First-principles data

CsCl-type TmCd
functional: DFT-PBE
cell parameter a: 3.697 Å
measured: a = 3.66 Å

ZrSnS3 in No. 62
functional: DFT-HSE06
remark: the highest of several in any direction
longitudinal-optical (LO) phonon frequency at the Brillouin zone center: 342 cm⁻¹

arsenic pentoxide (As2O5) in No. 19
functional: HSE06+D3
ΔHf: -1.16 eV atom⁻¹
measured: formation enthalpy -924.9 kJ/mol

C15 ZrFe2 in No. 227
functional: rVV10
rigidity modulus μ of the isotropic aggregate: 68.1 GPa
Young's modulus (isotropic average): 178 GPa
isotropic Poisson's ratio: 0.310
c11: 225 GPa
c12: 122 GPa
c13: 122 GPa
measured: shear modulus 75.6 GPa (C15 Laves, polycrystal, corrected for porosity, ultrasonic pulse-echo), Young's modulus 186 GPa (polycrystal, sound velocities), Poisson's ratio 0.26 (polycrystal, derived from the sound-velocity E and G of Okada et al.)